First-principles data

crystal	space group	system	method	volume [Å³/atom]	measured
TaVIr2	P4/mmm	P4/mmm order with 0% unlike pairs	PBEsol	15	-
orthorhombic AlNbRu	Amm2	-	r2SCAN	15	-
hexagonal AgAs₂AuCa₂	P-6m2	-	PBEsol	22	-
TeSe3O8	Pm	+1% uniaxial strain along [010]	r2SCAN+D3(BJ)	14	-
Cu2GeS3	Imm2	at 5 GPa	r2SCAN	17	-
trigonal AuCo₆In₄Sn	P3m1	-	PBEsol	16	-
CuIn5	P4/mmm	-	HSE06	24	-
tetragonal Al₅Cu₂Ni₂Pt	P4mm	-	r2SCAN-L	13	-
In3AlAs2Sb2	P3m1	-	r2SCAN	30	-
orthorhombic Au₅Nb	Cmmm	ε_biax = -1% in the (001) plane	PBEsol	17	-
hexagonal PdSe (palladium(II) selenide)	P6₃/mmc	-	LDA	17	PdSe (P42/mbc): volume = 19.50 Å³/atom (153 K, diffraction)
trigonal Sb₂Sn₂Te₅	P-3m1	-	vdW-DF2	38	-